{"formula": "Zr6TaNi6B8", "sg": "P6/m", "xc": "GGA-PBE", "net moment [μB/atom]": 0.00}
{"formula": "trigonal GeSi2", "sg": "P3m1", "xc": "GGA-PBEsol", "volume [Å³/atom]": 20.8}
{"formula": "PtSTe", "sg": "R3m", "xc": "PBE+D3(BJ)", "lowest optical phonon at the zone centre (negative if imaginary) [cm⁻¹]": 96.73}
{"formula": "orthorhombic CoNi3Si8", "sg": "Pmmm", "xc": "r²SCAN", "remark": "doubtful", "density of states within about 0.4 eV of the Fermi level [states/eV per atom]": 0.180}
{"formula": "trigonal MnMoP2", "sg": "P-3m1", "xc": "GGA-PBEsol", "volume [Å³/atom]": 13.1}
{"formula": "orthorhombic Sc3RuIr2P3", "sg": "Amm2", "xc": "DFT-LDA", "volume [Å³/atom]": 14.5}
{"formula": "trigonal Au3Bi2PS6", "sg": "P-3m1", "xc": "GGA-PBE", "density of states within about 0.4 eV of the Fermi level [states/eV per atom]": 0.245}
{"formula": "HfSiO4", "sg": "R-3m", "xc": "r²SCAN", "calculated band gap [eV]": 2.20, "expt.": "HfSiO4 (amorphous): band gap = 6.0 eV"}
{"formula": "trigonal Cd3SeTe2", "sg": "P3m1", "xc": "PET-OMAD-S (machine-learned potential)", "bulk modulus [GPa]": 43}
{"formula": "orthorhombic Ni5CuBi2", "sg": "Amm2", "xc": "GGA-PBEsol", "remark": "doubtful: it includes the strain energy of another functional's geometry", "energy of formation [eV/atom]": 0.14}
{"formula": "Ba2ZrTiO6", "sg": "P4/mmm", "xc": "rigid-ion Morse (force field)", "volume [Å³/atom]": 13.9}
{"formula": "cubic Rb3FeF6", "sg": "Fm-3m", "xc": "PBE+U", "energy of formation [eV/atom]": -2.92}
{"formula": "trigonal InGaPAs", "sg": "P3m1", "xc": "HSEsol", "calculated band gap [eV]": 0.38}
{"formula": "monoclinic VRuS4", "sg": "P2_1/c", "case": "under 5 GPa pressure", "xc": "GGA-PBE", "volume [Å³/atom]": 15.3}
{"formula": "trigonal YbMn2Sb2", "sg": "P-3m1", "xc": "GGA-PBEsol", "remark": "4f levels left out", "calculated band gap [eV]": 0.00, "expt.": "band gap = 0.4 eV (single crystal, thermal activation of resistance)"}
{"formula": "orthorhombic CuCo2Ge2", "sg": "Pmma", "xc": "GGA-PBE", "lattice constant a [Å]": 5.014, "lattice constant b [Å]": 3.873, "lattice constant c [Å]": 6.688}
{"formula": "tetragonal Pb2CuTeO6", "sg": "I4/m", "case": "(001) biaxial strain, ε = +2%", "xc": "PBE+U", "remark": "doubtful", "hole mass (harmonic mean over directions) [m_e]": 0.801}
{"formula": "rhombohedral Ni2H", "sg": "R-3m", "case": "+1% [0001] uniaxial strain", "xc": "BLYP", "net moment [μB/atom]": 0.13}
{"formula": "monoclinic In4SSeTe4", "sg": "C2/m", "xc": "PBE+D3(BJ)", "density of states within about 0.2 eV of the Fermi level [states/eV per atom]": 0.338}
{"formula": "trigonal InAl2P3", "sg": "P3m1", "case": "under 4 GPa pressure", "xc": "HSE", "calculated band gap [eV]": 1.87}
{"formula": "B2 CuZr", "case": "(111) biaxial strain, ε = +2%", "xc": "LDA+SOC", "mean Fermi velocity [10⁵ m/s]": 2.932}
{"formula": "Sc2InB2N5", "sg": "Immm", "xc": "PET-MAD-S 1.6 (machine-learned potential)", "volume [Å³/atom]": 10.1}
{"formula": "rhombohedral LiAsO2", "sg": "R-3m", "xc": "GGA-PBE", "calculated smallest direct gap [eV]": 1.628}
{"formula": "orthorhombic SrCaMn2O5", "sg": "Pmmm", "xc": "GGA-PBE", "density of states within about 0.2 eV of the Fermi level [states/eV per atom]": 0.124, "spin polarisation near the Fermi level [%]": 32.72, "largest spin moment on one atom [μB]": 3.111}